Crystal & Space group & System & Theory & Theoretical band gap [eV] & lab value \\
\hline
RuNi & P4/mmm & (110) surface, 10.9 Å film & r2SCAN+rVV10 & 0.00 & - \\
Bi$_2$Te$_3$ & R-3m & - & r2SCAN+D4 & 0.47 & optical gap = 0.2 eV (infrared transmission and reflection) \\
Al3PAs2 & P3m1 & (11-20) surface, 8.0 Å film & GGA-PBE & 1.23 & - \\
TaW$_2$ & - & film with its surfaces parallel to the (001) planes, ≈14-Å-thick layer, film plane {110} in the underlying cubic frame & AM05 & 0.00 & - \\
ZnSnN2 & Pca21 & (100) surface, 5.9 Å film & r²SCAN & 0.60 & - \\
MoPt$_2$(001) surface & Immm & t$_{film}$ = 8.3 Å & optB88-vdW & 0.00 & - \\
In$_2$AlGaS$_6$ & R3 & - & GW (G₀W₀@PBE) & 1.39 & - \\
WMo$_3$(0001) surface & R-3m & t$_{film}$ = 5.4 Å & DFT-LDA & 0.00 & - \\
Ge$_2$Si(11-20) surface & P3m1 & slab thickness 4.0 Å, H-passivated & GGA-PBEsol & 2.06 & - \\
Al$_2$PAs & R3m & - & vdW-DF-cx & 1.35 & - \\
Pb6S3SeTe2 & P2/m & (110) surface, 3.8 Å film & PBE0@PBE & 1.68 & - \\
Ta & - & film with its surfaces parallel to the (110) planes, ~14 Å thick & DFT-LDA & 0.00 & - \\
RuIrO$_4$(010) surface & Cmmm & t$_{film}$ = 12.6 Å & DFT-LDA & 0.00 & - \\
α-quartz GeO2 & P3221 & (0001) surface, 5.7 Å film & GGA-PBEsol & 2.10 & bulk GeO2 (hexagonal, quartz type, P3121): band gap = 6.6 eV \\
CsPbBrCl$_2$ & P4/mmm & - & r2SCAN+D3(BJ) & 2.07 & CsPbBrCl2 (alloy, Pnma): band gap = 2.88 eV \\
GeCrTe$_3$ & R-3 & 2D sheet, 2L & HSE & 0.90 & bulk GeCrTe3 (R-3): band gap = 0.6 eV (indirect, approximate) \\